{"formula": "BiSbCr2O6", "sg": "R3", "xc": "rVV10+U", "total magnetic moment per atom [Bohr magnetons per atom]": 0.60}
{"formula": "Cd2ZnS2Se", "sg": "I-4m2", "case": "ε_biax = +0.5% in the (001) plane", "xc": "GGA-PBEsol", "strain energy per atom [meV per atom]": 0.134, "mean biaxial stress (tension positive) [GPa]": 0.274}
{"formula": "CdZn5O6", "sg": "P3m1", "case": "ε_biax = -0.5% in the (0001) plane", "xc": "GGA-PBE", "(0001) out-of-plane strain [%]": 0.451}
{"formula": "WVS2Se2", "sg": "P-6m2", "case": "at the lattice parameters of WMoS2Se2", "xc": "PBE+D3(BJ)", "DOS near E_F (about ±0.2 eV) [states/eV per atom]": 0.241, "spin polarisation near the Fermi level [%]": -4.59, "maximum atom-resolved spin moment [μ_B]": 0.782}
{"formula": "Pt6GeAl", "sg": "P4/mmm", "case": "under 1.5 GPa", "xc": "GGA-PBEsol", "DOS near E_F (about ±0.2 eV) [states/eV per atom]": 0.463}
{"formula": "vulcanite cupric telluride", "sg": "Pmmn", "xc": "rev-vdW-DF2", "DOS near E_F (about ±0.2 eV) [states/eV per atom]": 0.358, "⟨v_F⟩ [10⁵ m/s]": 7.103, "modulus of rigidity (Hill average) [GPa]": 15.94, "E_VRH [GPa]": 40.41, "ν_H": 0.268}
{"formula": "YNb", "sg": "Cm", "xc": "GGA-PBE", "minimum first-shell coordination distance d_min of Nb [Å]": 2.594, "maximum distance from Nb to its first-shell neighbors [Å]": 3.365}
{"formula": "CrRh3", "sg": "Pm-3m", "xc": "DFT-LDA", "DOS near E_F (about ±0.2 eV) [states/eV per atom]": 0.925, "⟨v_F⟩ [10⁵ m/s]": 4.652, "spin polarisation near the Fermi level [%]": 40.90, "maximum atom-resolved spin moment [μ_B]": 1.372}
{"formula": "Lu2In2AlGaN6", "sg": "Pm", "xc": "GGA-PBE", "average distance from the Lu site to its 6 nearest neighbors [Å]": 2.316}
{"formula": "cubic tripotassium antimonide", "sg": "Fm-3m", "case": "under 3 GPa", "xc": "r²SCAN", "theoretical minimum vertical band gap [eV]": 2.010, "experimental value": "K3Sb (cubic, Fm-3m): band gap = 1.4 eV (p-type)"}
{"formula": "disodium molybdate", "sg": "Fd-3m", "case": "ε_biax = -1% in the (001) plane", "xc": "GGA-PBEsol", "strain energy per atom [meV per atom]": 0.954, "mean biaxial stress (tension positive) [GPa]": -1.226}
{"formula": "Fe3AsO7", "sg": "R3m", "case": "ferromagnetic (0001) sheets with alternating magnetization", "xc": "GGA-PBE", "remark": "doubtful", "ΔE relative to the FM-initialized calculation [meV per Fe atom]": -351.8}
{"formula": "W2TeO9", "sg": "Cmmm", "xc": "GGA-PBE", "lattice constant a [Å]": 7.448, "lattice parameter b [Å]": 12.78, "lattice constant c [Å]": 3.831, "theoretical density [g/cm^3]": 5.822, "average nearest-neighbor distance ⟨d_NN⟩ [Å]": 1.917, "minimum first-shell coordination distance d_min of O [Å]": 1.915}
{"formula": "zirconium(IV) telluride", "sg": "P-3m1", "case": "ε_biax = +0.5% in the (0001) plane", "xc": "DFT-LDA", "cell volume per atom [Å³/atom]": 28.7}
{"formula": "TiVAl2", "sg": "P4/mmm", "xc": "PET-MAD-S 1.6 (machine-learned potential)", "cell volume per atom [Å³/atom]": 15.2}
{"formula": "rock-salt lead monotelluride", "xc": "GGA-PBE", "cell volume per atom [Å³/atom]": 35.4, "experimental value": "volume = 33.61 Å³/atom (298 K, diffraction)"}
{"formula": "Zn3Te2S", "sg": "Cmc21", "xc": "MACE-MPA-0+D3(BJ) (machine-learned potential)", "remark": "without LO-TO splitting", "highest-frequency Γ mode without LO–TO splitting [cm-1]": 291}
{"formula": "CdZnAsCl", "sg": "R3m", "xc": "PET-OMAD-S (machine-learned potential)", "elastic constant C44 [GPa]": 6.21}
{"formula": "CuNbO3", "sg": "R-3c", "xc": "SevenNet-0 (machine-learned potential)", "cell volume per atom [Å³/atom]": 11.5, "experimental value": "CuNbO3 (C2/m): volume = 13.54 Å³/atom (diffraction)"}
{"formula": "MgZnS2", "sg": "P-4m2", "xc": "GGA-PBEsol", "formation energy from the elements [eV atom⁻¹]": -1.11}
{"formula": "Sc2AlN3", "sg": "P-3m1", "case": "-1.6% uniaxial strain along [0001]", "xc": "PBEsol0", "theoretical band gap E_g [eV]": 1.96}
{"formula": "Fe5Co3", "sg": "Im-3m", "case": "+3% biaxial strain in the (111) plane", "xc": "GGA-PBEsol", "DOS near E_F (about ±0.2 eV) [states/eV per atom]": 0.458, "spin polarisation near the Fermi level [%]": -29.22, "maximum atom-resolved spin moment [μ_B]": 2.694, "mean biaxial stress (tension positive) [GPa]": 12.57}
{"formula": "Ta2NbW2C5", "sg": "R-3m", "case": "at 10 GPa", "xc": "GGA-PBEsol", "ΔV/V_0 [%]": -2.615}
{"formula": "VSnPtSe6", "sg": "P3m1", "case": "uniaxially strained by +1% along [11-20]", "xc": "DFT-LDA", "DOS near E_F (about ±0.2 eV) [states/eV per atom]": 0.385, "spin polarisation near the Fermi level [%]": 71.96, "maximum atom-resolved spin moment [μ_B]": 1.555}
{"formula": "LiSr2CoN2", "sg": "P42/mnm", "case": "ferromagnetic (001) sheets with alternating magnetization", "xc": "DFT-LDA", "total magnetic moment per atom [Bohr magnetons per atom]": 0.00}
{"formula": "YSc2Al2N5", "sg": "R3m", "xc": "PET-OMat-S (machine-learned potential)", "elastic constant C44 [GPa]": 115.8, "ν_H": 0.251, "longitudinal sound speed in the polycrystalline material [km s⁻¹]": 8.788, "transverse sound velocity v_t of the polycrystalline aggregate [km s⁻¹]": 5.068, "elastic-constant Debye temperature T_D [K]": 755.4}
{"formula": "In5PAs4", "sg": "I-4m2", "xc": "GFN1-xTB (tight binding)", "remark": "without LO-TO splitting", "highest-frequency Γ mode without LO–TO splitting [cm-1]": 334}
{"formula": "Ga2Al3P3As2", "sg": "R3m", "case": "ε_biax = -0.75% in the (0001) plane", "xc": "PBEsol+D3", "hole effective mass (harmonic mean over directions) [m₀]": 0.236}
{"formula": "In2GaAlSb4", "sg": "I-4", "xc": "GGA-PBEsol", "theoretical band gap E_g [eV]": 0.17}
{"formula": "AlBP2", "sg": "P-3m1", "case": "under 1.5 GPa", "xc": "DFT-LDA", "DOS near E_F (about ±0.2 eV) [states/eV per atom]": 0.292}
{"formula": "cubic barium metatitanate", "case": "ε_biax = +1% in the (001) plane", "xc": "rigid-ion Morse (force field)", "strain energy per atom [meV per atom]": 1.612, "mean biaxial stress (tension positive) [GPa]": 1.986}
{"formula": "Au2InSb", "sg": "P21/m", "xc": "MACE-MPA-0 (machine-learned potential)", "lowest zone-center optical phonon frequency (negative if imaginary) [cm-1]": 22.80}